Simulation summary

r²SCAN gives tetragonal NiRu4Ir5 (P4/mmm, no. 123) a mean Bader charge (Ni) of 0.26 e, a mean Bader charge (Ru) of 0.28 e and a mean Bader charge (Ir) of -0.27 e.

r²SCAN predicts that orthorhombic Sc3MgO (Cmcm, no. 63) has an interband ε2 (0.5 eV) of 44, an interband ε2 (0.75 eV) of 37, an interband ε2 (1 eV) of 25, an interband ε2 (1.25 eV) of 21, an interband ε2 (1.5 eV) of 20 and an interband ε2 (2 eV) of 12.

r²SCAN gives tetragonal V2Ni9Zn (P4/mmm, no. 123) a mean Bader basin volume (V) of 9.0 Å³, a mean Bader basin volume (Ni) of 11.3 Å³ and a mean Bader basin volume (Zn) of 10.6 Å³.

Experiment gives NaAg2 (Fd-3m) a Debye temperature of 233 K (polycrystal, calorimetric, low-temperature heat capacity). r²SCAN predicts that NaAg2 (Fd-3m) (remark: metallic, and in good metals electrons carry most of the heat) has an electronic thermal conductivity by Wiedemann Franz at 300 K of 120 W/(m K), a bulk over shear modulus of 2.43, a longitudinal sound speed of 3.63 km/s, a transverse sound speed of 1.87 km/s, a mean sound speed of 2.10 km/s, a Debye temperature of 227 K and a minimum lattice thermal conductivity of 0.54 W/(m K).

r²SCAN predicts that MnMoN2 (P63/mmc) has a bulk over shear modulus of 1.95, a longitudinal sound speed of 7.68 km/s, a transverse sound speed of 4.24 km/s, a mean sound speed of 4.72 km/s, a Debye temperature of 653 K and a minimum lattice thermal conductivity of 1.9 W/(m K).

r²SCAN predicts that orthorhombic IrPt2Cu (Cmmm, no. 65) has a unscreened plasma energy of free electrons of 7.52 eV, a least unscreened plasma energy over polarisations of 6.97 eV, a plasmonic quality −ε1/ε2 at 633 nm of 0.88, a sunlight absorbed by an opaque piece of 23 %, a daylight through a 10 nm film of 19 % and a width of hyperbolic range of 0.00 eV.

r²SCAN predicts that ZrNi2Ga3 (P6/mmm) has a volume of 14.4 Å³ per atom.

r²SCAN gives Y2Sc3Ru2 (C2/m) a plasma frequency of 2.39 eV, a rms Fermi velocity of 2.28 ×10⁵ m/s, a resistivity times mean free path of 21.2 ×10⁻¹⁶ Ω m², a lowest plasma frequency of 1.97 eV, a highest plasma frequency of 2.63 eV and a resistivity times mean free path along best axis of 18.5 ×10⁻¹⁶ Ω m².